Computed values

## CaAu₂As₂ (No. 139)
r2SCAN results
energy of formation: -0.43 eV/atom

## SnSi₅N₈ (No. 6)
LDA results
energy of formation: -1.16 eV/atom

## Cu₂GeSSe₂ (No. 36)
PET-OMat-S (machine-learned potential) results
energy of formation: -0.25 eV/atom

## MgIn₂Te₄ (No. 87)
PBEsol results
energy of formation: -0.37 eV/atom

## La₂GaGe (No. 225)
HSE06 results
energy of formation: -0.65 eV/atom

## Sc₃HfSn₂C₂ (No. 156)
LDA results
energy of formation: -0.82 eV/atom

## MgScTi (No. 107)
PBEsol results
energy of formation: 0.05 eV/atom

## PtInF₆ (No. 12)
vdW-DF3-opt1 results
remark: doubtful: it includes the strain energy of another functional's geometry
energy of formation: -1.78 eV/atom

## HfTiNS (P63mc)
MACE-MPA-0 (machine-learned potential) results
energy of formation: -1.57 eV/atom

## Pb₂HgSSe₂ (No. 156)
r2SCAN results
energy of formation: -0.38 eV/atom

## InAl3B2As6 (P3m1)
r2SCAN results
energy of formation: -0.17 eV/atom

## CaHgBr2 (R-3m)
r2SCAN results
energy of formation: -1.76 eV/atom

## Cu₆SnWSe₄S₄ (No. 44)
HSE06 results
energy of formation: -0.46 eV/atom

## YScZn6 (P4/mmm)
MACE-MPA-0 (machine-learned potential) results
energy of formation: -0.29 eV/atom

## LaCu₃Si (No. 99)
revTPSS results
remark: doubtful: it includes the strain energy of another functional's geometry
energy of formation: -0.31 eV/atom

## Hf₄ZrS₉Te (No. 156)
r2SCAN+D3(BJ) results
energy of formation: -1.79 eV/atom

## AgBC₄N₄ (No. 215)
WC results
energy of formation: 0.34 eV/atom

## LiSr₂PO (No. 123)
SCAN results
energy of formation: -1.83 eV/atom

## CaLaAuZn (No. 216)
AM05 results
energy of formation: -0.45 eV/atom

## Zr₂TiS₃H₃Cl₃ (No. 8)
r2SCAN+D3(BJ)-ATM results
energy of formation: -1.49 eV/atom

## Ta₂Hf₅ (No. 139)
HSE06 results
energy of formation: 0.14 eV/atom

## Ca2Cu2PAs (P-6m2)
PET-OMAD-S (machine-learned potential) results
energy of formation: -0.86 eV/atom

## InGaSe₂ (No. 166)
vdW-DF-C09 results
energy of formation: -0.47 eV/atom

## TiHfCAs (P-6m2)
r2SCAN results
energy of formation: -1.06 eV/atom

## MgYIr₄ (No. 216)
PET-OMat-S (machine-learned potential) results
energy of formation: -0.55 eV/atom

## Ag2CdGeTe2Se2 (C2)
r2SCAN+SOC results
remark: doubtful: it includes the strain energy of another functional's geometry
energy of formation: -0.28 eV/atom

## Rb2PBr5 (I4mm)
PBEsol results
energy of formation: -1.19 eV/atom

## Fr₃Cs₃H₂F₄ (No. 12)
r2SCAN results
energy of formation: -1.95 eV/atom

## PtSi (No. 63)
PBEsol results
energy of formation: -0.64 eV/atom
expt.: PtSi (Pnma): formation enthalpy = -120 kJ/mol (298.15 K)

## Mg₂Y₃Sc (No. 123)
rMS-RPBEl results
energy of formation: -0.05 eV/atom

## Ag₂Cu₅ (No. 139)
rMS-RPBEl results
remark: doubtful: it includes the strain energy of another functional's geometry
energy of formation: 0.06 eV/atom

## AlAsO4 (I41/amd)
PBEsol results
energy of formation: -1.83 eV/atom
expt.: AlAsO4 (P3121): formation enthalpy = -1431.1 kJ/mol (298.15 K)